* tetragonal In2PAs [P-4m2, #115]: DFT (r2SCAN) V/N 27 Å³/atom
* orthorhombic ZnGeN2 [Pna21], -3% biaxial strain in the (001) plane: DFT-PBE conduction-band effective mass 0.19 m_e
* hexagonal In2Pt3 [P6_3/mmc, #194], -0.75% uniaxial strain along [0001]: DFT-PBEsol (remark: doubtful) electronic DOS in a window of about ±0.4 eV centered on the Fermi energy 0.205 states/eV per atom
* CuIn2GeO6 [P-6m2]: DFT-PBE (remark: doubtful) ΔHf -1.3 eV/atom
* orthorhombic Ti2ZrHfSi4 [Pmmm, #47]: vdW-DF electronic DOS in a window of about ±0.2 eV centered on the Fermi energy 0.544 states/eV per atom
* monoclinic NiPtHf2Si2 [P2_1/m, #11]: DFT-PBEsol mean distance between the Hf site and its first-shell neighbors 2.919 angstrom
* PdPt3Se3Te [Pm]: DFT-PBE (remark: doubtful: it includes the strain energy of another functional's geometry) ΔHf -0.3 eV/atom
* demicheleite-(Cl) (BiSCl) [Pnma], +0.5% biaxial strain in the (001) plane: DFT (r2SCAN) mh* (harmonic average over directions) 0.761 m_e
* AuScO2 [P63/mmc], +3% biaxial strain in the (0001) plane, other dimensions held: hybrid DFT (HSE06) (remark: doubtful: the step to a band edge, which was taken from another method's bands, may not hold here) theoretical bandgap energy 3.4 eV
* brookite (titanium(IV) oxide), +1.5% biaxial strain in the (100) plane: DFT-PBE lowest q = 0 optical phonon frequency ν_opt (minus sign if imaginary) 87.16 cm-1
* monoclinic CdPbS2 [Cm, #8]: rev-vdW-DF2 ΔHf -0.5 eV/atom
* trigonal Hg2Cd4SeTe5 [P3m1, #156], +2.4% biaxial strain in the (0001) plane, other dimensions held: MACE-MPA-0 (machine-learned potential) strain energy 10.22 meV/atom, direction-averaged in-plane stress σip (positive for tension) 1.840 GPa
* trigonal LaYO3 (lanthanum yttriate) [P3m1, #156]: DFT-PBE V/N 15 Å³/atom
* orthorhombic PdPtNi2 [Pmmm, #47]: EAM (force field) B0 197 GPa
* wurtzite ZnS [P63mc], +1.5% biaxial strain in the (10-10) plane: PBEsol+D3 mh* (harmonic average over directions) 0.445 m_e, strain energy 3.706 meV/atom, direction-averaged in-plane stress σip (positive for tension) 2.201 GPa [measured: unstrained ZnS (P63mc): hole mass = 0.49 m_e (in the basal plane, top)]
* tetragonal SnPd2Lu2 [P4/mbm, #127]: DFT (r2SCAN) ΔHf -1.0 eV/atom
* HgZnTe2 [P-4m2]: DFT-PBE V/N 33 Å³/atom
* In2BAlN4 [Pm]: DFT-PBE calculated density 5.556 g/cm3, mean nearest-neighbour distance 1.800 angstrom, unit-cell edge length a 5.332 angstrom, b 3.290 angstrom, c-axis length 5.512 angstrom, angle between the a and c axes of the conventional cell 91.34 deg
* HfTiO4 [Pmn21], +1.5% uniaxial strain along [010]: DFT-PBEsol V/N 19 Å³/atom
* L10 FeNi: EAM (force field) lowest q = 0 optical phonon frequency ν_opt (minus sign if imaginary) 376.4 cm-1
* SmAuSn [P63mc]: MACE-MPA-0 (machine-learned potential) ΔHf -0.8 eV/atom
* rhombohedral SnGe2Si5 [R3m, #160]: SevenNet-0 (machine-learned potential) V/N 23 Å³/atom
* hexagonal Ga2NP [P-6m2, #187]: r2SCAN+rVV10 (remark: doubtful) electronic DOS in a window of about ±0.2 eV centered on the Fermi energy 0.033 states/eV per atom
* monoclinic Sn5S3Se7 [Cm, #8]: optB86b-vdW (remark: doubtful: it includes the strain energy of another functional's geometry) ΔHf -0.4 eV/atom
* Hf3FeNi6 [P-1]: DFT-PBE ΔHf -0.4 eV/atom
* spinel GeFe2O4: DFT (r2SCAN) net magnetic moment μ 1.1 μB/atom
* 2H-gallium(III) antimonide, +2% biaxial strain in the (10-10) plane: DFT-PBEsol (remark: without LO-TO splitting) highest-frequency Γ mode without LO–TO splitting 216 cm-1 [measured: unstrained GaSb (zinc blende, F-43m): highest zone-centre phonon = 225.6 cm⁻¹ (Raman scattering)]
* monoclinic AlInS3 [Cm, #8]: GW (G₀W₀@PBE) theoretical bandgap energy 2.0 eV
* trigonal SnCuAuAg [P3m1, #156], -1% biaxial strain in the (0001) plane: DFT (r2SCAN) (remark: doubtful) strain energy 2.190 meV/atom
* trigonal Mg2AsI [P3m1, #156], -2.25% biaxial strain in the (10-10) plane: r2SCAN0 theoretical lowest direct bandgap 3.629 eV
* orthorhombic NaCoO2 (sodium cobalt oxide) [Pmmn, #59]: DFT-PBE electronic DOS in a window of about ±0.2 eV centered on the Fermi energy 0.739 states/eV per atom, spin polarization near the Fermi level -67.28 %
* Al2PAs [P-4m2]: DFT-PBE V/N 22 Å³/atom